Computed values

Compound; Space group; Case; Functional; Remark; Result; lab value
ZrNbN₂; Pmma; -; DFT (PBEsol); -; volume per atom 11.1 Å^3/atom; -
InGa₃PAs₃; R3m; +3% uniaxial deformation along [1-100], cell otherwise fixed; r2SCAN meta-GGA; without LO-TO splitting; highest Γ-point phonon frequency 327 cm⁻¹; -
Ca₂MgN₂; C2/m; +1% biaxial strain parallel to (001); r2SCAN meta-GGA; -; "E_strained − E_unstrained 1.685 meV/atom; average in-plane normal stress (+ tensile, − compressive) 1.529 GPa"; -
IrCu₈; I4/mmm; -1.5% uniaxial deformation along [110]; PET-MAD-S 1.6 (machine-learned potential); -; lowest zone-center optical phonon frequency (negative if imaginary) 118.8 cm⁻¹; -
Y₆AsPSe₄; C2/m; -; DFT (PBEsol); -; "N(E) within ~0.4 eV of E_F 0.399 states/eV per atom; isotropic shear modulus μ (Hill approximation) 48.46 GPa; Young's modulus (Voigt–Reuss–Hill average) 122.3 GPa; highest Γ-point phonon frequency of the simulation cell 307.8 cm⁻¹; formation energy referenced to the P-3m1 phases of Y₃PSe₂ and Y₃AsSe₂ 0.483 meV/atom; polycrystalline Poisson's ratio ν (Hill average) 0.262"; -
Pb₃S₂Se; C2/c; -0.8% biaxial strain parallel to (001); r2SCAN meta-GGA; -; "cell parameter a 7.337 Å; b-axis length 12.73 Å; cell parameter along the c axis 7.449 Å; density ρ 7.730 g/cm³; mean distance to the closest neighbouring atom 2.978 Å; shortest S–X distance (X in the first shell) 2.950 Å"; -
NbAl₂; P6/mmm; -; vdW-DF3-opt2; -; "N(E) within ~0.2 eV of E_F 0.605 states/eV per atom; mean Fermi speed 4.133 10⁵ m/s"; -
YNiAuZn; R3m; +1.5% biaxial strain parallel to (0001); HSE06 hybrid DFT; -; lowest zone-center optical phonon frequency (negative if imaginary) 85.90 cm⁻¹; -
SrLaIr; P3m1; -; PET-MAD-S 1.6 (machine-learned potential); without LO-TO splitting; highest Γ-point phonon frequency 136 cm⁻¹; -
Ni5Al3; Cmmm; +2% biaxial strain in the (010) plane; optB88-vdW; -; "N(E) within ~0.2 eV of E_F 0.482 states/eV per atom; E_strained − E_unstrained 5.938 meV/atom; average in-plane normal stress (+ tensile, − compressive) 3.840 GPa"; -
ScBiSb₂Te₆; R3m; -; rVV10; -; harmonic mean of the directional hole effective masses 0.195 m0; -
AlSH; P-6m2; -; TM; -; volume per atom 10.8 Å^3/atom; -
HfTiMnPd; P4mm; -; r2SCAN meta-GGA; -; "N(E) within ~0.2 eV of E_F 0.611 states/eV per atom; mean Fermi speed 4.285 10⁵ m/s"; -
Cr₂MoVN₄; P3m1; -; HSE06 hybrid DFT; -; formation energy from the elements -0.36 eV per atom; -
titanium(IV) telluride; R3m; -; HSE06+D3(BJ); -; calculated energy gap 0.00 eV; TiTe2 (P-3m1): band gap = 0 eV (metallic, no gap)
Sr₄Cd; Pm-3m; -; MS2; -; formation energy from the elements 0.02 eV per atom; -
LaIr2B2C; I4/mmm; -; r2SCAN meta-GGA; -; volume per atom 13.1 Å^3/atom; -
BaZn2O3; Immm; -; r2SCAN meta-GGA; -; highest Γ-point phonon frequency of the simulation cell 566.4 cm⁻¹; -
Ba3As2Bi; P-62m; -; r2SCAN meta-GGA; -; harmonic mean of the directional hole effective masses 0.684 m0; -
Sc2MgS4; R3m; -; r2SCAN meta-GGA; -; "density ρ 2.531 g/cm³; mean distance to the closest neighbouring atom 2.491 Å; cell parameter a 4.113 Å; cell parameter along the c axis 32.56 Å; d_avg (S site to first-shell neighbours) 2.554 Å"; -
germanium oxide; I4₁/amd; -; DFT-LDA; -; volume per atom 10.1 Å^3/atom; GeO2 (P42/mnm): volume = 9.26 Å³/atom (diffraction)
BaSr3Mg2Sb2As2; Cm; -; HSE06 hybrid DFT; -; K_0 37 GPa; -
In₂BiSbS₄; P2/m; -; PET-OMAD-S (machine-learned potential); -; K_0 50 GPa; -
TaRu2Si; P4/mmm; -; r2SCAN meta-GGA; -; "density ρ 12.19 g/cm³; mean distance to the closest neighbouring atom 2.578 Å; cell parameter a 2.951 Å; cell parameter along the c axis 6.430 Å; avg. NN distance at the Ta site (12 neighbors) 2.824 Å"; -
ZrHf3Al2C2; P3m1; on the lattice of ZrNb3Al2C2; r²SCAN+rVV10; -; N(E) within ~0.2 eV of E_F 0.327 states/eV per atom; -
CsScS₂; R-3m; -; WC; -; calculated energy gap 1.55 eV; -
LaZnGe; P6/mmm; -; r2SCAN meta-GGA; -; formation energy from the elements -0.56 eV per atom; -
Hf₆ZrTiPd₄; I4mm; -; PET-MAD-S 1.6 (machine-learned potential); -; "S-wave velocity of the polycrystalline material 1.699 km/s; Θ_D (elastic) 213.7 K"; -
In₂AsN; P4/mmm; at 6 GPa; TASK; -; calculated energy gap 0.00 eV; -
Ti₄CoCu₃; P4mm; -; DFT (PBEsol); -; K_0 152 GPa; -
Ag2CoSn; P63/mmc; -; DFT (PBEsol); -; "density ρ 9.728 g/cm³; mean distance to the closest neighbouring atom 2.590 Å; cell parameter a 4.367 Å; cell parameter along the c axis 8.132 Å; avg. NN distance at the Ag site (11 neighbors) 2.840 Å"; -
Fe₃GaN; Pm-3m; -; DFT-LDA; -; calculated energy gap 0.00 eV; -